First-principles data

| formula | space group | case | method | remark | result | experiment |
|---|---|---|---|---|---|---|
| Pt8Sc | I4/mmm | (301) surface plane, slab: large | RPBE | - | ΔE_H (RPBE) -0.48 eV; ΔE_O (RPBE) 0.66 eV; difference in energy of adsorption (H minus O) at the GGA-RPBE level -1.14 eV | - |
| Ag2GeTe2S | Cmc21 | - | HSE06 with spin-orbit coupling where it matters, at 300 K | - | hole density-of-states effective mass (HSE06) 1.67 m_e | - |
| Nb5Ge3C | P63/mcm | (10-10) surface plane | r²SCAN+rVV10 | - | ΔE_ads(CO) with the XC functional of this run -2.30 eV | - |
| BiInF6 | R-3 | - | r²SCAN+rVV10 | - | bulk modulus 25 GPa | - |
| AgBa | Cmcm | - | r²SCAN+rVV10 | - | V/N 35.4 Å3/atom | AgBa (Pnma): volume 35.86 Å³/atom (diffraction) |
| Al2TaSe4 | P-3m1 | (10-11) surface | r²SCAN+rVV10 | perhaps lowered by a distortion | specific surface energy 0.21 J/m^2 | - |
| In2SbSe2 | P-3m1 | - | HSE06 | - | calculated energy band gap 0.72 eV | - |
| TaLaO4 | C2/c | - | HSE06 | - | calculated minimum direct energy gap 5.87 eV; mass per unit volume 7.72 g/cm^3; signed distance to the hull of all other phases (positive above) -49 meV per atom | - |
| Lu17Al15O48 | P-1 | - | HSE06 | - | calculated Eg^SOC 7.37 eV | - |
| GaCrO4 | C2/m | - | r²SCAN | - | net spin moment 0.00 Bohr magnetons per atom | - |
| Bi2Ge3O9 | P63/m | - | r²SCAN | - | E_f -1.65 eV atom⁻¹ | - |
| Rh3NiO8 | P2 | - | r²SCAN | - | maximum atomic magnetic moment μ_max 0.86 μ_B; saturation magnetic polarisation Js 0.29 T; absolute spin polarisation at the Fermi level 88 %; ferromagnetic stabilization energy relative to the lowest competing magnetic order -22 meV per magnetic atom | - |